Calculated properties

## PbSnO3 (C2/m), +0.75% biaxial strain in the (001) plane
r²SCAN+rVV10 results
volume per atom: 15.4 Å³/atom
lab value: unstrained PbSnO3 (Fd-3m): volume = 15.39 Å³/atom (diffraction)

## Rb3TcO4 (I-42m), +2% uniaxial strain along [100]
DFT-PBEsol results
volume per atom: 20.8 Å³/atom

## Au4Pb (I4/m)
PET-OMAD-S (machine-learned potential) results
volume per atom: 19.3 Å³/atom

## Mg₂SnSe₄ (Fd-3m, no. 227), +0.8% biaxial strain in the (001) plane
DFT-PBEsol results
volume per atom: 24.7 Å³/atom

## Hg₄Sn₄PNAs₆ (P1, no. 1)
DFT-r2SCAN results
volume per atom: 26.3 Å³/atom

## Sr₄Cu₄TeSSe₄ (P-1, no. 2)
DFT-PBEsol results
volume per atom: 24.6 Å³/atom

## Cu₃SbSe₄ (Fmm2, no. 42)
DFT-r2SCAN results
volume per atom: 22.6 Å³/atom
lab value: Cu3SbSe4 (I-42m): volume = 22.59 Å³/atom (diffraction)

## Ni₃AgIn₄ (P4/mmm, no. 123), P4/mmm order with 33% unlike pairs
DFT-r2SCAN results
volume per atom: 16.3 Å³/atom